Calculated properties

Compound; Space group; System; Theory; Remark; Result; experiment
N5Ta4Ti(01-18); No. 166; -; DFT-r2SCAN; -; work function φ 3.44 eV; -
barytocalcite BaC2CaO6; -; -; an estimate of Ce³⁺'s light (PBEsol ΔSCF and a learned potential's force constants, scaled to measurement); -; predicted energy of the 5d–4f luminescence of Ce³⁺ 3.36 eV; -
Ge2Rh2Sr(116); No. 139; -; DFT-r2SCAN; -; work function φ 3.52 eV; -
AgBF6; No. 2; -; r2SCAN+rVV10; -; E_f -2.08 eV per atom; -
Ba2Sr6YbS9; P-31m; -; DFT-HSE06; -; bandgap calculated with spin–orbit coupling (SOC) 0.94 eV; -
hexagonal La2O3(01-11); -; -; DFT-r2SCAN; on (01−11), O next to La, H to La and O; r2SCAN H2O* dissociation barrier 0.04 eV; -
AlO2Pd; No. 166; -; DFT-r2SCAN; -; "density 6.63 g/cm³; energy above the convex hull of competing phases -11 meV per atom; atomisation energy per atom 5.57 eV per atom; electronic density of states at the Fermi level N(EF) 0.11 per eV per atom"; -
In3Pt2; No. 164; -; DFT-r2SCAN; -; total magnetic moment per atom 0.00 μ_B/atom; -
Pt3RhSb4(11-20); No. 164; -; DFT-r2SCAN; -; surface energy 0.80 J/m²; -
AgGaY2; No. 225; -; DFT-r2SCAN; -; computed bandgap energy 0.00 eV; -
Cu2Sb-type AsFeMn; -; -; DFT-r2SCAN; -; V/N 14.6 Å^3/atom; volume 14.00 Å³/atom (diffraction)
K2Dy4Cu4S9; C2/m; (101) surface; DFT-r2SCAN; -; surface energy 0.60 J/m²; -
HfNSb; No. 63; -; DFT-r2SCAN; -; total magnetic moment per atom 0.00 μ_B/atom; -
GaN2Ti4; No. 63; -; DFT-r2SCAN; -; "surface energy of the easiest face's energetically favored termination at the upper limit of the N chemical potential 1.82 J/m²; work function of the most stable termination of the lowest-energy surface in the N-rich limit 3.83 eV"; -
BePb26S27; No. 160; -; r2SCAN+rVV10; -; V/N 26.2 Å^3/atom; -
LiN3Th2; No. 71; -; DFT-PBEsol; -; "shear modulus G 74 GPa; Young's modulus 192 GPa"; -